{"compound": "Na1 Sb1 Te2", "space_group": "P1", "system": "P1 order with 58% unlike pairs", "method": "DFT-r2SCAN", "volume per atom [Å^3/atom]": 32.7}
{"compound": "Al2 Co1 Fe4", "space_group": "R3̄m", "system": "at 6 GPa", "method": "MACE-MPA-0 (machine-learned potential)", "volume per atom [Å^3/atom]": 11.5}
{"compound": "Li1 Rh1 Sn1 Zr1", "space_group": "F4̄3m", "method": "M06-SX", "volume per atom [Å^3/atom]": 16.6}
{"compound": "As1 B3 In1 P3", "space_group": "Cm", "system": "at 4 GPa", "method": "DFT-PBEsol", "volume per atom [Å^3/atom]": 14.7}
{"compound": "Co4 Cu1 Ru2", "space_group": "R3m", "method": "MACE-MPA-0 (machine-learned potential)", "volume per atom [Å^3/atom]": 12.1}
{"compound": "Co2 O4 Pd1 Si1", "space_group": "Fmm2", "system": "-1.5% biaxial strain in the (001) plane", "method": "DFT-PBEsol", "volume per atom [Å^3/atom]": 11.2}
{"compound": "Ta2WGe2", "space_group": "P4/mbm", "system": "-1.5% biaxial strain in the (001) plane", "method": "DFT-r2SCAN", "volume per atom [Å^3/atom]": 15.8}
{"compound": "C4 Ga4 Si1", "space_group": "P6₃mc", "system": "+0.75% biaxial strain in the (0001) plane", "method": "DFT-PBEsol", "volume per atom [Å^3/atom]": 12.0}
{"compound": "chalcopyrite ZnGeP2", "space_group": "I-42d", "system": "-0.5% biaxial strain in the (110) plane", "observed": "unstrained ZnGeP2 (I-42d): volume 20.05 Å³/atom (diffraction)", "method": "vdW-DF2", "volume per atom [Å^3/atom]": 22.4}
{"compound": "LiZrCoPb", "space_group": "P42/mmc", "method": "DFT-PBEsol", "volume per atom [Å^3/atom]": 16.0}
{"compound": "In1 P1 Si1", "space_group": "R3m", "method": "DFT-HSE06", "volume per atom [Å^3/atom]": 23.7}
{"compound": "Si3C2Sn", "space_group": "P3m1", "system": "+0.75% biaxial strain in the (0001) plane", "method": "DFT-r2SCAN", "volume per atom [Å^3/atom]": 15.5}
{"compound": "B2 TaRu", "space_group": "Pm-3m", "system": "at 1.5 GPa", "observed": "TaRu (Pm-3m) at ambient pressure: volume 16.19 Å³/atom (diffraction)", "method": "AM05+SOC", "volume per atom [Å^3/atom]": 15.3}
{"compound": "Cd3 Hg2 S3 Te2", "space_group": "I4̄m2", "system": "+1.2% uniaxial strain along [001]", "method": "DFT-HSE06", "volume per atom [Å^3/atom]": 29.4}
{"compound": "Pd3 Si4", "space_group": "C2/m", "system": "+3% biaxial strain in the (100) plane", "method": "DFT-r2SCAN", "volume per atom [Å^3/atom]": 16.2}
{"compound": "Co3 Cr2 Sn2", "space_group": "R3m", "system": "+1% biaxial strain in the (0001) plane", "method": "CHGNet 0.3.0 (machine-learned potential)", "volume per atom [Å^3/atom]": 14.8}
{"compound": "Co3 Mo1 W2", "space_group": "Pmm2", "system": "at 1.5 GPa", "method": "r2SCAN+rVV10", "volume per atom [Å^3/atom]": 12.8}
{"compound": "TiP-type HfAs", "space_group": "P63/mmc", "system": "+1% biaxial strain in the (0001) plane", "method": "DFT-PBEsol", "volume per atom [Å^3/atom]": 19.6}
{"compound": "Sc2Ga4AlInO12", "space_group": "C2", "system": "-2% uniaxial strain along [100]", "method": "DFT-r2SCAN", "volume per atom [Å^3/atom]": 11.4}
{"compound": "O3 W1", "space_group": "P4̄2₁m", "system": "+1% biaxial strain in the (110) plane", "observed": "unstrained O3 W1 (P21/c): volume 13.24 Å³/atom (diffraction)", "method": "DFT-PBEsol", "volume per atom [Å^3/atom]": 14.1}
{"compound": "Cd3PtGa3Ge2", "space_group": "P-62m", "method": "DFT-r2SCAN", "volume per atom [Å^3/atom]": 19.1}
{"compound": "Fe6 Ir1 Pt1 Ti8", "space_group": "I4/mmm", "method": "HISS", "volume per atom [Å^3/atom]": 13.2}
{"compound": "C1 Se2", "space_group": "P4₂/mnm", "system": "at 3 GPa", "method": "DFT (LDA)", "volume per atom [Å^3/atom]": 22.1}
{"compound": "As1 B1 Ga1 N1", "space_group": "Pmm2", "method": "DFT-r2SCAN", "volume per atom [Å^3/atom]": 13.6}
{"compound": "Cr3 Ge1", "space_group": "Pm3̄n", "method": "DFT (LDA)", "volume per atom [Å^3/atom]": 11.4}
{"compound": "Cd1 Te2 Zn1", "space_group": "Fdd2", "method": "bond-order (force field)", "volume per atom [Å^3/atom]": 30.5}
{"compound": "L12 CrPt3", "space_group": "Pm-3m", "observed": "volume 14.52 Å³/atom (diffraction)", "method": "rSCAN", "volume per atom [Å^3/atom]": 14.8}
{"compound": "Ag2 Cu1 S2", "space_group": "P2₁/c", "system": "at 16 GPa", "method": "PET-OMat-S (machine-learned potential)", "volume per atom [Å^3/atom]": 15.0}
{"compound": "Ag7Pb", "space_group": "Fm-3m", "method": "r2SCAN+rVV10", "volume per atom [Å^3/atom]": 18.2}
{"compound": "O3 S1 Si2", "space_group": "Cc", "system": "P1 order with 54% unlike pairs", "method": "DFT-HSE06", "volume per atom [Å^3/atom]": 16.2}
{"compound": "Cu1 Sn1 U1", "space_group": "P6₃/mmc", "method": "DFT-PBEsol", "volume per atom [Å^3/atom]": 19.1}
{"compound": "Ag2 Cd1 S2 Se2 Si1", "space_group": "C2", "method": "DFT-r2SCAN", "volume per atom [Å^3/atom]": 23.8}